Simulation summary

PET-OMat-S (machine-learned potential) gives Ga$_{2}$IrLaRu [I-4m2, #119] a lowest ω$_{opt}$(Γ) (< 0 if imaginary) of 86.36 1/cm.
DFT-PBEsol gives Y6TeS12 [R-3] an isotropic shear modulus μ (Hill approximation) of 24.26 GPa, a polycrystalline Young's modulus (Hill) of 64.92 GPa, an elastic tensor component C$_{11}$ of 102.1 GPa, an elastic tensor component C$_{12}$ of 58.91 GPa, an elastic tensor component C$_{13}$ of 49.98 GPa and an elastic tensor component C$_{33}$ of 85.42 GPa.
hybrid DFT (HSE06) gives AgLu$_{2}$OP$_{2}$ [C2/m, #12] (remark: doubtful: it includes the strain energy of another functional's geometry) a formation energy from the elements of -1.7 eV atom⁻¹.
DFT-PBEsol predicts that SnSi7 [Cm] (-0.8% biaxial strain in the (001) plane) (remark: without LO-TO splitting) has a highest optical phonon frequency at Γ of 506 1/cm.
DFT (r2SCAN) predicts that scheelite-type zirconium germanate (biaxial ε$_{∥}$ = -1.5%, (001) plane) has a lowest ω$_{opt}$(Γ) (< 0 if imaginary) of 167.7 1/cm.
r2SCANh predicts that AlIn$_{2}$N$_{5}$Sc$_{2}$ [R3m, #160] has a calculated energy band gap of 2.1 eV.
DD-RSH-CAM gives Cl$_{4}$HgPb$_{2}$ [C2/m, #12] (using the HgPb$_{2}$Br$_{4}$ cell parameters) a calculated energy band gap of 3.6 eV.
In the lab, CdIn2Te4 (I-4) shows a volume of 34.10 Å³/atom (diffraction). hybrid DFT (HSE06) predicts that cadmium indium telluride [I4/m, #87] has an atomic volume of 37 A^3/atom.
Experiment gives unstrained BaBiFMg (LaOAgS-type (1111) tetragonal, P4/nmm) a band gap of 0.9 eV (powder, diffuse reflectance). optB88-vdW gives BaBiFMg [P4/nmm, #129] (biaxial ε$_{∥}$ = +2%, (001) plane) a calculated direct band gap of 1.202 eV.
DFT (r2SCAN) predicts that Co$_{4}$Pd$_{5}$ [I4/mmm, #139] has a mean density of states in a window of roughly ±0.2 eV centred on E$_{F}$ of 0.675 states/eV per atom, a spin polarization near E$_{F}$ of -64.09 % and a maximum atom-resolved spin moment of 2.173 Bohr magnetons.
PET-OMat-S (machine-learned potential) gives AgCaGa$_{3}$ [I-4m2, #119] an isotropic shear modulus μ (Hill approximation) of 25.05 GPa, a polycrystalline Young's modulus (Hill) of 65.07 GPa, an elastic tensor component C$_{11}$ of 81.75 GPa, an elastic tensor component C$_{12}$ of 29.84 GPa, an elastic tensor component C$_{13}$ of 41.94 GPa and an elastic tensor component C$_{33}$ of 100.8 GPa.
In the lab, unstrained Ba3Lu4O9 (R3) shows a band gap of 5.64 eV (powder, diffuse reflectance). hybrid DFT (HSE06) gives Ba$_{3}$Lu$_{4}$O$_{9}$ [R32, #155] (+3.6% shear deformation between [11-20] and [1-100]) a calculated energy band gap of 4.7 eV.